CaBeAlPN4 (P31, No. 144), (01-11) surface plane / r²SCAN (remark: may be polar) / surface energy per unit area 2.0 J/m²
NaSbTe2 (R-3m, No. 166), (10-14) surface plane / r²SCAN+rVV10 / surface energy per unit area 0.3 J/m²
ordered Sr0.25Ca0.75Lu2O4 (P-4m2, No. 115), (211) surface plane / r²SCAN (remark: may be polar) / surface energy per unit area 1.4 J/m²
HgAuTeI (Pmma, No. 51) / HSE06+D3 / calculated band gap 1.2 eV
ordered W0.5Mo0.5O3 (Pc, No. 7) / r²SCAN / average volume per atom 13 Å^3/atom
Ti6Pt7Ge3As4 (R3, No. 146), compare: mixture / PBEsol against the same mixture relaxed again / PBEsol energy relative to the mixture of competing phases 82 meV per atom
TlCrO4Cl (P4/n) / r²SCAN+U / average volume per atom 18 Å^3/atom
RbHgF3 (P63cm, No. 185) / HSE / average volume per atom 22 Å^3/atom [lab value: RbHgF3 (Pm-3m): volume = 17.86 Å³/atom (diffraction)]